Simulation summary

When Ba1 Cu1 Sc1 Se1 Te2 [Cmc2$_1$] is calculated with DFT-PBEsol, the atomic volume is 26.9 Å³ per atom.

We ran DFT (r2SCAN) on Ba1 Cs2 I4 [C2/m] and found that its atomic volume is 53.4 Å³ per atom.

We ran DFT-PBEsol on Ba2SrMg3O6 [C2] and found that its atomic volume is 16.2 Å³ per atom.

When BiSe2 [C2/m] is calculated with HSE06+D3, the atomic volume is 27.9 Å³ per atom.

When Cu1 Ge1 Mn2 O6 [R3] is calculated with PET-OMat-S (machine-learned potential), the atomic volume is 10.5 Å³ per atom.

We ran r²SCAN+D3(BJ) on Sr2ZnAl3 [Cm] and found that its atomic volume is 24.2 Å³ per atom.

When Ag1 Au3 Cd2 O8 [P-1] is calculated with DFT-PBEsol, the atomic volume is 12.5 Å³ per atom.

When BaPdZn2 [R3m] is calculated with DFT-PBEsol, the atomic volume is 23.5 Å³ per atom.

When Cu2 Ge1 [P4/nmm] is calculated with r²SCAN+SOC, the atomic volume is 13.6 Å³ per atom.

When Au1 Cu1 Ge4 P4 [P2/c] is calculated with DFT-PBEsol, the atomic volume is 18.1 Å³ per atom.

We ran DFT (r2SCAN) on ordered Rb$_{0.5}$K$_{0.5}$N$_3$ [I422] and found that its atomic volume is 17.5 Å³ per atom.

We ran DFT (r2SCAN) on Bi1 La2 S1 [R-3m] and found that its atomic volume is 30.9 Å³ per atom.

When Lu1 S6 Sc1 Y2 [C2/m] is calculated with DFT-PBEsol, the atomic volume is 20.7 Å³ per atom.

We ran MACE-MPA-0 (machine-learned potential) on Co3Cu2NiAl6 [Pm] and found that its atomic volume is 12.1 Å³ per atom.

We ran DFT (r2SCAN) on Cl6 Cs1 V1 [C2/m] and found that its atomic volume is 31.0 Å³ per atom.

We ran DFT (r2SCAN) on Au2 In3 P4 Sb1 [Cm] and found that its atomic volume is 20.9 Å³ per atom.

We ran DFT-PBEsol on Ti3AlP [Cmcm] and found that its atomic volume is 16.3 Å³ per atom.

When Au8Zn2Sn [C2/m] is calculated with DFT (r2SCAN), the atomic volume is 17.6 Å³ per atom.

When In4 Pd1 Sr1 [P2$_1$/m] is calculated with DFT (r2SCAN), the atomic volume is 24.7 Å³ per atom.

We ran SOGGA11 on As1 Ba1 Ge1 P1 [I2$_1$2$_1$2$_1$] and found that its atomic volume is 26.9 Å³ per atom.

When As5 P2 Sb1 Zn4 [Cm] is calculated with PET-OMAD-S (machine-learned potential), the atomic volume is 22.2 Å³ per atom.

When Cl3 K1 Ni1 [C2/m] is calculated with DFT-PBEsol, the atomic volume is 25.9 Å³ per atom. Experiment gives Cl3 K1 Ni1 (P63cm) a volume of 23.80 Å³/atom (diffraction).

We ran DFT-PBEsol on Fe6 Ge2 Mn3 Si1 [Immm] and found that its atomic volume is 10.9 Å³ per atom.

When Ag1 Cu3 Mo2 Te8 [F222] is calculated with r²SCAN+rVV10, the atomic volume is 29.2 Å³ per atom.